| Formula | Symmetry | System | Functional | Remark | Result | experimental value |
|---|---|---|---|---|---|---|
| tetragonal Cu5Zn2Al | I4/mmm | - | DFT-PBEsol | - | V/N 12 Å3/atom | - |
| LuCo | Pm-3m | - | SCAN | - | largest single-site spin moment (m_max) 1.167 μB | - |
| monoclinic C8H7NO2 | P2_1 | at p = 1 GPa | r2SCAN+D3(BJ) | - | cell length b 6.989 Å; lattice parameter c 12.13 Å; calculated density 1.597 g/cm³; mean nearest-neighbor separation 1.129 Å; shortest bond length from O to its first coordination sphere 1.226 Å; longest O bond length in the first coordination shell 1.227 Å | - |
| tetragonal CaRuPtSi2 | I-4m2 | - | DFT (LDA) | - | V/N 16 Å3/atom | - |
| SrPtAg4 | P-6m2 | - | DFT (r2SCAN) | - | ΔE_f -0.3 eV atom⁻¹ | - |
| urea (CH4N2O) | - | at p = 4 GPa | CHGNet 0.3.0+D3(BJ) (machine-learned potential) | without LO-TO splitting | highest-frequency Γ mode without LO–TO splitting 3431 cm^-1 | CH4N2O (P-421m): highest zone-centre phonon = 3453 cm⁻¹ (film, FTIR transmission) |
| rhombohedral SrCaS2O8 | R-3 | - | DFT-PBEsol | - | calculated E_gap 6.1 eV | - |
| rhombohedral LaGe2BiO6 | R-3m | - | DFT (r2SCAN) | - | electron effective mass m* 0.70 m_e | - |